First-principles data

[HSE06] Ba3(BO3)As [P63/mmc]: calculated band gap Eg = 2.29 eV
[HSE06] InSnF3 [P21/m]: calculated band gap Eg = 2.20 eV
[HSE06] GdLuCu2O2Te2 [P4mm]: calculated band gap Eg = 2.05 eV
[HSE06] Ba5Hf4S13 [I4/mmm]: calculated band gap Eg = 1.40 eV
[HSE06] RbSi2O4(OH) [Pna2_1]: calculated band gap Eg = 6.72 eV
[HSE06] Sr16Cu8O23 [P-1]: calculated band gap Eg = 2.59 eV
[HSE06] C15H12N2O6 [P-1]: calculated band gap Eg = 3.87 eV
[GW (G₀W₀@r2SCAN)] 4H-SiC: calculated band gap Eg = 3.47 eV; vs lab value: band gap = 3.26 eV (4H, indirect)
[r2SCAN] La2Ir4CuGe3 [P-4m2]: calculated band gap Eg = 0.00 eV
[HSE06] CrV3Se6 [R3]: calculated band gap Eg = 0.14 eV
[r2SCAN] LaCuAu2 [C2/c]: calculated band gap Eg = 0.00 eV
[r2SCAN+rVV10] Rb3Pb2US6 [C2/m]: calculated band gap Eg = 1.47 eV
[HSE06] Fe3Rh2Ir4 [C2/m]: calculated band gap Eg = 0.00 eV
[HSE06] AgNbO3 [Cmcm]: calculated band gap Eg = 2.42 eV; vs lab value: AgNbO3 (phase not stated): band gap = 2.86 eV
[HSE06] MoSeS [P-3m1]: calculated band gap Eg = 1.29 eV; vs lab value: MoSeS (P3m1): optical gap = 1.78 eV (film, 1 layer, 0 K, photoluminescence of the neutral exciton)
[HSE06] RbSnPO4 [P21/m]: calculated band gap Eg = 4.47 eV
[r2SCAN+rVV10] RbKCl6 [P2/m]: calculated band gap Eg = 2.64 eV
[HSE06] Ba4Ru3O10 [Cmce]: calculated band gap Eg = 1.59 eV
[HSE06] Tl2TcBr2F4 [C2/m]: calculated band gap Eg = 2.86 eV
[HSE06] La3In2Ga3O12 [Ia-3d]: calculated band gap Eg = 4.55 eV
[r2SCAN+rVV10] C14H14N4O2 [P-1]: calculated band gap Eg = 4.00 eV
[HSE06] V5O12 [P2_1/c]: calculated band gap Eg = 1.95 eV
[r2SCAN+rVV10] CsCuCm2S4 [Cmcm]: calculated band gap Eg = 1.26 eV
[HSE06] KBePaS4 [P21/m]: calculated band gap Eg = 1.91 eV